DFT results

With HSE06, we obtain for Fe₂CoPt₆Ni₃ (C2/m) a volume of 13.8 Å^3/atom. With BEEF-vdW, we obtain for Ag₂InSnSb₂ (R3m) a volume of 27.4 Å^3/atom. Calculations on thortveitite-type cadmium pyrovanadate with PBEsol yield a volume of 14.0 Å^3/atom. Measurements on Cd2V2O7 (P-1) find a volume of 12.79 Å³/atom (296 K, diffraction). With SevenNet-l3i5+D3(BJ) (machine-learned potential), we obtain for tetragonal BaPbO3 (I4/mcm) a volume of 16.1 Å^3/atom. Experiment gives BaPbO3 (C2/m) a volume of 15.47 Å³/atom (diffraction). Calculations on Zr2TiTe6 (P-3m1) with BEEF-vdW yield a volume of 30.7 Å^3/atom. Calculations on Cd₆TeS₅ (Cm) with r2SCAN+D3(BJ) yield a volume of 26.2 Å^3/atom. With r2SCAN, we obtain for PtZn (P4/nmm) a volume of 14.6 Å^3/atom. In the lab, PtZn (P4/mmm) shows a volume of 14.40 Å³/atom (diffraction). Calculations on SrCu₂Al (C2/m) with r2SCAN+D3(BJ)-ATM yield a volume of 20.8 Å^3/atom. With PBEsol, we obtain for Rb₂CaMgAs₂ (P4̄m2) a volume of 30.8 Å^3/atom. Calculations on CdZnS2 (P-4m2) (at 0.5 GPa) with PBEsol yield a volume of 21.7 Å^3/atom. With vdW-DF2, we obtain for cubic double perovskite Ba₂LuBiO₆ a volume of 16.9 Å^3/atom. With PET-OMat-S (machine-learned potential), we obtain for Fe₂Co₃ (I4/mmm) a volume of 11.4 Å^3/atom. Calculations on Ti3MgC (Pm-3m) with LDA yield a volume of 14.6 Å^3/atom. Calculations on Y₂PtTe (R3m) with r2SCAN yield a volume of 27.4 Å^3/atom. With MS0, we obtain for BeHg₃S₄ (I4̄2m) a volume of 22.4 Å^3/atom. With PBEsol, we obtain for Hf2N2O (I4/mmm) a volume of 17.1 Å^3/atom. With r2SCAN, we obtain for YAgSi (P-62m) a volume of 20.0 Å^3/atom. Calculations on Ga2Al5P4Sb3 (R3m) with PBE0+SOC yield a volume of 23.9 Å^3/atom. With SOGGA, we obtain for WZrO4 (Imm2) a volume of 19.9 Å^3/atom. Calculations on ordered Cd₀.₂Mg₀.₈S₀.₈Se₀.₂ (I4̄m2) (-1.5% (110) biaxial strain) with optB86b-vdW yield a volume of 23.7 Å^3/atom. Calculations on Hg₂Zn₄TeSSe₄ (C2) with Stillinger-Weber (force field) yield a volume of 24.9 Å^3/atom. Calculations on ordered In₀.₂₅Ga₀.₇₅Te₀.₅S₀.₅ (P3m1) (at a pressure of 6 GPa) with r2SCAN+D3(BJ) yield a volume of 23.6 Å^3/atom. With r2SCAN+rVV10, we obtain for CuHfN₂ (I4₁/amd) a volume of 11.3 Å^3/atom. Calculations on SnSiC2 (Cm) with BEEF-vdW yield a volume of 13.7 Å^3/atom.